Computed values

r²SCAN+U+rVV10 run on NaTiCl3 (Fddd) finished: largest altermagnetic band splitting = 0.11 eV, average AM spin splitting = 0.026 eV, energy of the lowest non-altermagnetic order relative to the lowest altermagnetic order = 0.0 meV per magnetic atom
r²SCAN+U run on CoRhCl6 (R3) finished: formation energy = -0.8 eV atom⁻¹
r²SCAN run on Ti2V3Ga (P6_3/mmc) finished: formation energy = -0.2 eV atom⁻¹
PBE run on Zr2SiB2 (P-6m2) finished: shear modulus G = 126 GPa, Young's modulus (Y) = 303 GPa
r²SCAN+U run on Y2MnFeO6 (P2_1/c) finished: density = 5.64 g/cm^3
HSE06+D3 run on KO2H3 (P2_1/c) finished: formation energy = -1.3 eV atom⁻¹ [experiment: KO2H3 (phase not stated): formation enthalpy = -179 kcal/mol (298.15 K)]
r²SCAN run on U11C4S4 (C2/m) finished: formation energy = -0.8 eV atom⁻¹
r²SCAN+rVV10 run on Na4SnSe4 (P-42_1c) finished: net magnetic moment μ = 0.0 μB per atom
r²SCAN run on Cd2AuScTe4 (R-3m) finished: density = 5.85 g/cm^3, energy relative to competing phases = 65 meV/atom, cohesive energy of the solid = 3.02 eV atom⁻¹
a learned potential, on a structure that the potential relaxed and DFT didn't run on K3NiMoO5 (P2_1) finished: equilibrium volume V0 from ML force field relaxation only (no DFT relaxation) = 19.36 Å^3/atom, MLFF formation energy E_form of the MLFF-optimised structure without DFT re-optimisation = -1.851 eV atom⁻¹, machine-learned force field energy above the hull of competing phases (MLFF-optimised geometry, not optimised by DFT) = 56 meV/atom
r²SCAN+rVV10 run on AcSn2Br7 (P21/m) finished: volume = 31 Å^3/atom
r²SCAN0 run on Na2SiO3 (Cmc2_1) finished: volume = 13 Å^3/atom [experiment: volume = 12.58 Å³/atom (diffraction)]